DFT results

crystal, symmetry, system, functional, remark, result, expt.
NbWSe4, #187, -, optB88-vdW, -, mean density of states in a window of roughly ±0.4 eV centred on E_F 0.411 states/eV per atom, -
GaAl11, #38, "neutral Ga on the Al site (Ga_{Al}) (site 8 of 8), 36-atom cell", GGA-PBEsol, -, mean outward NN displacement Δr around the defect 0.009 Å; maximum displacement of a host atom from its unrelaxed position 0.011 Å, -
hexagonal GeO2, -, -, DFT-LDA, -, calculated largest spacing between adjacent energy levels near the Fermi level 3.310 eV; calculated electronic gap between occupied and empty levels 3.310 eV, "band gap 6.6 eV (hexagonal, quartz type)"
CdZnTe2(11-20) slab, #160, 4.4 Å film, PBE0@PBE, -, electron affinity 2.58 eV, -
Li2CoCl4, #65, -, GGA-PBE, -, maximum local spin moment 2.463 Bohr magnetons, "ordered moment 2.19 μB (low temperature orthorhombic, for Co, 3.5 K, neutron powder diffraction)"
Al2CS, #166, -, GGA-PBEsol, -, unit-cell parameter a 3.189 Å; lattice parameter c 16.38 Å, -
Hf2TiC3, #139, "B atom occupying a C lattice site (B_{C}) (next to 5 Hf and 1 Ti), 1 in 15", optB86b-vdW, doubtful: it includes the strain energy of another functional's geometry, ΔE_sub 1.34 eV, -
PdNiGe, #129, "neutral Pd on the Ge site (Pd_{Ge}), 24-atom cell", GGA-PBEsol, doubtful, mean density of states in a window of roughly ±0.4 eV centred on E_F 0.458 states/eV per atom, -
RbSn2AsBr2, #187, "S atom occupying a Br lattice site (S_{Br}), 1 in 8", r2SCAN+rVV10, "doubtful: the moment doesn't fit the electron count, so bands are partly filled on this k-mesh", calculated largest spacing between adjacent energy levels near the Fermi level 0.233 eV; calculated electronic gap between occupied and empty levels 0.000 eV, -
ThCd2, -, "(11-20) thin film, about 8 Å thick", GGA-PBEsol, -, unit-cell parameter a 3.376 Å; b lattice parameter 8.674 Å; mean nearest-neighbor separation 3.052 Å; geometric thickness (center to center of the outermost atoms) 5.293 Å, -
Na3BSeS2, #15, -, GGA-PBEsol, -, V/N 21.5 Å^3/atom, -
XA-type Cr2CoAl(110) slab, -, 8.1 Å film, GGA-PBEsol, doubtful, mean density of states in a window of roughly ±0.2 eV centred on E_F 1.251 states/eV per atom, -
InAl2Sb3(100) slab, #44, 4.4 Å film, PBEsol+D3(BJ), doubtful: it includes the strain energy of another functional's geometry, surface energy γ 0.71 J/m², -
NaI(110) slab, #225, 6.8 Å film, GGA-PBE, -, electron affinity 2.43 eV, NaI (Fm-3m): electron affinity 1.5 eV
In2Ga2AlP4As, #8, -, GFN1-xTB (tight binding), -, V/N 23.5 Å^3/atom, -
FeSi-type RhGe, -, "Sb atom occupying a Ge lattice site (Sb_{Ge}), 1 in 16", r²SCAN, -, ΔE_sub 0.68 eV, -
TiSnS4(110) slab, #74, 7.6 Å film, DFT-LDA, doubtful: it includes the strain energy of another functional's geometry, surface energy γ 0.46 J/m², -
CdZn3O4, #8, "neutral Cd monovacancy (V_{Cd}) (site 2 of 2), 32-atom cell", GGA-PBE, "doubtful: the moment doesn't fit the electron count, so bands are partly filled on this k-mesh", total magnetic moment per cell 1.752 Bohr magnetons; maximum local spin moment 0.341 Bohr magnetons, -
LuAl2GaO6, #8, -, GGA-PBE, -, conduction-band effective mass 0.35 m0, -
KInS2, I-42d, "(110) surface, 10.1 Å film", GGA-PBE, -, ionization potential (IP) 5.29 eV, -
K5Ba2Sb3(100) slab, #139, 8.7 Å film, r2SCAN+D3(BJ)-ATM, doubtful: it includes the strain energy of another functional's geometry, surface energy γ 0.43 J/m², -
ScAlN2(11-20) slab, #166, 6.1 Å film, GGA-PBE, -, ionization potential (IP) 3.87 eV, -
Ti4Nb3Al9, P4/mmm, "neutral Nb-on-Al antisite (next to 8 Al and 4 Ti), 32-atom cell, from the pure elements", GGA-PBEsol, -, defect formation enthalpy ΔH_f -0.63 eV, -
HfZrN2(11-20) slab, #187, 4.7 Å film, DFT-LDA, -, mean density of states in a window of roughly ±0.2 eV centred on E_F 0.639 states/eV per atom, -
GeSi2, P3m1, "neutral Si vacancy (site 8 of 8), 48-atom cell", DFT-LDA, -, mean outward NN displacement Δr around the defect -0.366 Å; maximum displacement of a host atom from its unrelaxed position 0.707 Å, -
Mg2ZnCd3O6, #8, -, GGA-PBEsol, -, V/N 13.9 Å^3/atom, -
Mg3Cd, -, "(0001) thin film, about 10 Å thick, with Pd for the outermost Cd", GGA-PBE, -, mean nearest-neighbor separation 2.919 Å; geometric thickness (center to center of the outermost atoms) 7.701 Å; nearest-neighbour separation between a substitutional atom and the host film 2.717 Å, -
Fe2RhCo(001) slab, #63, 8.3 Å film, LDA (VWN), -, magnetic moment per atom 2.14 Bohr magnetons per atom, -
ε-Ti2N, P42/mnm, -, TPSS, -, mean density of states in a window of roughly ±0.4 eV centred on E_F 0.515 states/eV per atom, -
Al3P2As, #44, -, GGA-PBE, -, calculated band-gap energy 1.49 eV, -
BiAsFeAlO6, #146, -, GGA-PBE, doubtful: the cell and its end members may not have kept one structure, mixing enthalpy with respect to R3 Bi2FeAlO6 and R3 As2FeAlO6 28.91 meV/atom, -
anatase HfO2, I41/amd, -, GGA-PBEsol, -, unit-cell parameter a 3.973 Å; lattice parameter c 10.46 Å, -